{"formula": "Ru6IrAg", "sg": "P4/mmm", "case": "neutral Ir-on-Ag antisite, 32-atom cell, from the pure elements", "xc": "PET-OMat-S (machine-learned potential)", "formation energy [eV]": -2.31}
{"formula": "MoRh4Pt4", "sg": "I4/mmm", "case": "(100) face, 16.3 Å film", "xc": "LDA", "work function [eV]": 5.47}
{"formula": "Mn2Rh3Ge", "sg": "Cmmm", "xc": "r2SCAN", "volume [Å³ per atom]": 13.9}
{"formula": "TaSnS2Se2", "sg": "P-3m1", "case": "neutral Sn-on-Ta antisite, 24-atom cell", "xc": "HSE06+D3(BJ)", "density of states within about 0.4 eV of the Fermi level [states/eV per atom]": 0.201}
{"formula": "MgHg3Te4", "sg": "P-43m", "case": "Ag substituting for Hg, 1 in 12", "xc": "HSE06", "substitution energy [eV]": 0.80}
{"formula": "ordered Hf0.2Ti0.8S2", "sg": "P-3m1", "xc": "rVV10", "remark": "doubtful: the average over energy may be far from the value at the Fermi level itself, and can even change the other way", "density of states within about 0.4 eV of the Fermi level [states/eV per atom]": 0.227}
{"formula": "Ti2Mo3Si4", "sg": "P2_1/c", "case": "point defect Ge_{Si} (next to 4 Mo, 1 Si and 4 Ti), 1 in 16", "xc": "LDA", "remark": "doubtful: it includes the strain energy of another functional's geometry", "substitution energy [eV]": 0.55}
{"formula": "Ni2Cu4SnSb7", "sg": "Pm", "xc": "PET-OMat-S (machine-learned potential)", "shear modulus (Hill average) [GPa]": 20.98, "Young's modulus (Hill average) [GPa]": 57.82, "highest zone-centre vibration of the computed cell [cm⁻¹]": 200.6, "Poisson's ratio (Hill average)": 0.378, "longitudinal speed of sound in a polycrystal [km/s]": 3.728, "transverse speed of sound in a polycrystal [km/s]": 1.653}
{"formula": "Zr3CoRuSn3", "sg": "P-62c", "xc": "BLYP", "density of states within about 0.4 eV of the Fermi level [states/eV per atom]": 0.588}
{"formula": "ScSb3Se3Te3", "sg": "Cm", "case": "neutral Te vacancy (site 1 of 3), 30-atom cell", "xc": "HSE06+D3", "theoretical widest gap near the Fermi level [eV]": 0.375, "theoretical gap between filled and empty levels [eV]": 0.375}
{"formula": "ZnAs2F12", "sg": "P-1", "case": "isolated sheet, 1 layer", "xc": "SCAN+rVV10", "remark": "doubtful: it includes the strain energy of another functional's geometry", "formation energy [eV per atom]": -2.31}
{"formula": "zircon-type YbAsO4", "xc": "MACE-MPA-0 (machine-learned potential)", "volume [Å³ per atom]": 14.2, "measured": "volume 12.64 Å³/atom (293 K, diffraction)"}
{"formula": "GaSF", "sg": "Pnnm", "case": "sheet, 1 layer", "xc": "HSE06+D3", "mean distance to the nearest neighbour [Å]": 1.935, "height between the outermost atoms [Å]": 4.272, "lattice constant a [Å]": 3.628, "lattice constant b [Å]": 5.093}
{"formula": "TiNb2Mo6", "sg": "P-1", "case": "(001) face, 15.1 Å film", "xc": "HISS", "remark": "doubtful: it includes the strain energy of another functional's geometry", "surface energy [J/m²]": 3.38}
{"formula": "BaAuO2", "sg": "R-3m", "case": "(11-20) face, 4.2 Å film", "xc": "r2SCAN", "density of states within about 0.2 eV of the Fermi level [states/eV per atom]": 1.714}
{"formula": "Zr2Pd9Cu", "sg": "P4/mmm", "case": "neutral Zr vacancy, 24-atom cell, from the pure elements", "xc": "PET-OMAD-S (machine-learned potential)", "formation energy [eV]": 5.11}